| Crystal | Space group | Functional | Volume [Å³/atom] | lab value |
|---|---|---|---|---|
| lanthanum telluride (LaTe₂) | C2/m | r²SCAN | 38 | LaTe2 (P4/nmm): volume 31.74 Å³/atom (diffraction) |
| Ba₂Ca₂Al₁₅ intermetallic | R3̄m | PBEsol | 21 | - |
| lithium beryllium arsenide (LiBeAs) | P4/nmm | r2SCAN+rVV10 | 14 | volume 14.57 Å³/atom (diffraction) |
| SrRh4As3 | P4/mmm | r²SCAN | 18 | - |
| neodymium hafnium fluoride (NdHf₂F₁₁) | Ibam | r²SCAN | 15 | - |
| Cu₃SbSe₄ | P4̄3m | r²SCAN | 23 | Cu3SbSe4 (I-42m): volume 22.59 Å³/atom (diffraction) |
| lithium tin sulfide (Li₂Sn₂S₃) | C2/m | r2SCAN+rVV10 | 21 | - |
| zirconium iron phosphide (Zr₂₆FeP₂₇) | Fm3̄m | PBEsol | 18 | - |
| yttrium selenide (Y₃Se₂) | R3̄m | r²SCAN | 27 | - |
| Mo13O33 | C2 | r²SCAN | 13 | - |
| strontium zirconium telluride (SrZrTe₃) | Pnma | r2SCAN+rVV10 | 32 | - |
| Ti2Ta3W | P-1 | r²SCAN | 17 | - |
| Hg2Mo2O7 | P2/c | r²SCAN | 15 | - |
| manganese arsenide (Mn₃As) | Cmcm | r²SCAN | 15 | - |
| CdAlSbSe | Pmn2₁ | r²SCAN | 29 | - |
| bismuth nickel fluoride (Bi₁₁NiF₃₆) | C2 | PBEsol | 13 | - |
| lithium copper indium selenide (LiCuIn₂Se₄) | I4̄ | r2SCAN+rVV10 | 25 | - |
| yttrium nickel boride (Y₃Ni₇B₂) | P6₃/mmc | r²SCAN | 13 | - |
| romarchite (SnO) | - | r²SCAN | 18 | volume 17.46 Å³/atom (diffraction) |
| CdSiAsP | I2₁2₁2₁ | r2SCAN+rVV10 | 22 | - |
| Na3Sr3GaAs4 | P63mc | r2SCAN+rVV10 | 27 | volume 27.33 Å³/atom (diffraction) |
| Y2W3Ge4 | Pnma | r²SCAN | 18 | - |
| CaZnAl₃ intermetallic | I4mm | r²SCAN | 20 | - |
| Nd₂O₂(O₂) | C2/m | HSE06 | 15 | - |